Simulation summary

We ran PET-OMAD-S (machine-learned potential) on ordered Zr0.75Ti0.25O2 [P-4m2] (under 2.5 GPa pressure) and found that its volume per atom is 11 Å³ per atom.
We ran BLYP on ordered W0.5Mo0.5O3 [P4mm] (uniaxial [100] strain of +0.8%) and found that its E_strained − E_unstrained is 0.605 meV atom⁻¹ and its longitudinal stress in uniaxial tension (+) or compression (−) is 1.658 GPa.
We ran PBE on Al2NP [R3m] (uniaxial [0001] strain of -1.5%) and found that its E_strained − E_unstrained is 2.720 meV atom⁻¹ and its longitudinal stress in uniaxial tension (+) or compression (−) is -3.738 GPa.
We ran LDA on ordered Mg0.5Zn0.5SiN2 [P21] (remark: doubtful) and found that its hole effective mass mh* harmonically averaged over directions is 1.234 mₑ.
When InGa3P4 [R3m] is calculated with PBEsol, the me* is 0.12 mₑ.
In experiments on unstrained Ta5Si3 (I4/mcm), the volume is 15.44 Å³/atom (diffraction). We ran LDA on tetragonal Ta5Si3 ((001)-plane biaxial strain: +1%) and found that its volume per atom is 16 Å³ per atom.
As measured, unstrained WSe2 (P63/mmc) has a band gap of 1.35 eV (295 K, optical absorption and photoresponse). When 2H-WSe2 [P63/mmc] (uniaxial [1-100] strain of -0.8%) is calculated with vdW-DF-cx, the calculated electronic band gap is 0.9 eV.
As measured, HgTe (F-43m) has a volume of 33.85 Å³/atom (diffraction). We ran PBE+D3(BJ) on wurtzite HgTe and found that its volume per atom is 35 Å³ per atom.